{"formula": "Pd2B", "sg": "#58", "xc": "r²SCAN+SOC", "volume per atom [Å³/atom]": 12.7, "experiment": "volume = 12.47 Å³/atom (diffraction)"}
{"formula": "ordered Ta0.75Nb0.25CoP", "sg": "#6", "xc": "r²SCAN", "volume per atom [Å³/atom]": 12.5}
{"formula": "ordered Zr0.875Ti0.125N", "sg": "#123", "case": "neutral V_{N} (site 4 of 4), periodic cell with 32 atoms", "xc": "r²SCAN+SOC", "density of states N(E) averaged over approximately EF ± 0.4 eV [states/eV per atom]": 0.372}
{"formula": "BaMoF6", "sg": "#148", "case": "vanadium replacing Mo, sublattice concentration 1/4", "xc": "GGA-PBEsol", "substitutional energy [eV]": -2.19}
{"formula": "ZrFeSb", "sg": "#186", "case": "(10-10) facet, film thickness 11.2 Å", "xc": "LDA", "net magnetic moment μ [μB/atom]": 0.53}
{"formula": "Y2ScGa9", "sg": "#123", "case": "Ti_{Y}, sublattice concentration 1/4", "xc": "GGA-PBEsol", "remark": "doubtful", "substitutional energy [eV]": 0.98}
{"formula": "HfIrAl5", "sg": "#123", "case": "Ti_{Hf}, sublattice concentration 1/4", "xc": "GGA-PBEsol", "substitutional energy [eV]": 0.19}
{"formula": "Pt2Cu13", "sg": "#2", "case": "(001) facet, film thickness 10.9 Å", "xc": "SG4", "density of states N(E) averaged over approximately EF ± 0.2 eV [states/eV per atom]": 0.342}
{"formula": "CdPo", "sg": "#216", "case": "neutral Cd_{i}, 32-atom supercell, Cd-rich conditions", "xc": "GGA-PBEsol", "defect formation energy [eV]": 1.29}
{"formula": "Y4Zn3Sn", "sg": "R-3m", "case": "Zr substituting for Y (next to 1 Sn, 6 Y and 7 Zn), 1 in 16", "xc": "GGA-PBEsol", "density of states N(E) averaged over approximately EF ± 0.4 eV [states/eV per atom]": 0.683}
{"formula": "V3C", "sg": "#59", "case": "(100) facet, film thickness 4.1 Å", "xc": "HSE", "calculated bandgap energy [eV]": 0.00}
{"formula": "V3PdCu", "sg": "#107", "case": "(110) facet, film thickness 6.4 Å", "xc": "HSEsol", "calculated bandgap energy [eV]": 0.00}
{"formula": "ordered Hf0.25Zr0.75SSe", "sg": "#1", "case": "neutral Se_{i}, supercell size: 24 atoms, reference: pure elements", "xc": "vdW-DF", "remark": "doubtful: it includes the strain energy of another functional's geometry", "defect formation energy [eV]": 2.78}
{"formula": "3R-CuCNS", "case": "I_{S}, sublattice concentration 1/8", "xc": "GGA-PBEsol", "total magnetization of the cell [Bohr magnetons]": 1, "maximum site-projected spin moment [Bohr magnetons]": 0.372}
{"formula": "1T-NbTe2", "case": "Bi_{Nb}, 11.1% Bi substitution", "xc": "optB88-vdW", "remark": "doubtful: the cells may differ in a second way, such as a distortion that only some of them made, so their differences needn't come from the stated change", "density of states N(E) averaged over approximately EF ± 0.4 eV [states/eV per atom]": 0.568}
{"formula": "TaO2", "sg": "#14", "case": "(001) facet, film thickness 10.1 Å", "xc": "SG4", "ionization potential [eV]": 4.20}